How well do first-principles methods describe γ-CsPbI3 (Pnma)?

### Formation energy
| source | value | notes |
|---|---|---|
| SevenNet-0 (machine-learned potential) | -1.201 eV/atom | calculated |
| revPBE+D3 | -1.006 eV/atom | calculated |
| HSE06 | -1.217 eV/atom | calculated |
| r2SCAN+rVV10 | -1.17 eV/atom | calculated |
| r2SCAN | -1.208 eV/atom | calculated |
| PBE | -1.053 eV/atom | calculated |
| r2SCAN+D3 | -1.181 eV/atom | calculated |
| LDA | -0.992 eV/atom | calculated |
| PBE0 | -1.155 eV/atom | calculated |
| SCAN | -1.113 eV/atom | calculated |
| HSE06+D3 | -1.117 eV/atom | calculated |
| revTPSS | -1.059 eV/atom | calculated |
| AM05 | -0.997 eV/atom | calculated |
| PBEsol | -1.209 eV/atom | calculated |
| measured | -538.9 kJ/mol, or -1.117 eV/atom | formation enthalpy, solution calorimetry in DMSO |

### Bulk modulus
| source | value | notes |
|---|---|---|
| PET-MAD-S 1.6 (machine-learned potential) | 13.13 GPa | calculated |
| r2SCAN+rVV10 | 15 GPa | calculated |
| PBEsol | 13.1 GPa | calculated |
| r2SCAN | 12.65 GPa | calculated |
| measured | 27.7 GPa | orthorhombic Pnma, 298 K, synchrotron XRD |
| measured | 14 GPa | powder, synchrotron XRD in a diamond anvil cell |

### Volume
| source | value | notes |
|---|---|---|
| SCAN | 48.17 Å³/atom | calculated |
| RPBE | 54.54 Å³/atom | calculated |
| MACE-MPA-0 (machine-learned potential) | 48.66 Å³/atom | calculated |
| AM05 | 48.7 Å³/atom | calculated |
| PBE | 48.57 Å³/atom | calculated |
| HSE06 | 47.51 Å³/atom | calculated |
| r2SCAN0 | 48.43 Å³/atom | calculated |
| PBE+D3 | 47.21 Å³/atom | calculated |
| LDA | 43.3 Å³/atom | calculated |
| BEEF-vdW | 51.74 Å³/atom | calculated |
| PBE0 | 49.31 Å³/atom | calculated |
| r2SCAN | 46.62 Å³/atom | calculated |
| B3LYP | 52.69 Å³/atom | calculated |
| PBEsol | 43.8 Å³/atom | calculated |
| measured | 44.39 Å³/atom | 293 K, diffraction |
| measured | 47.46 Å³/atom | 295 K, diffraction |
| measured | 44.51 Å³/atom | 295 K, diffraction |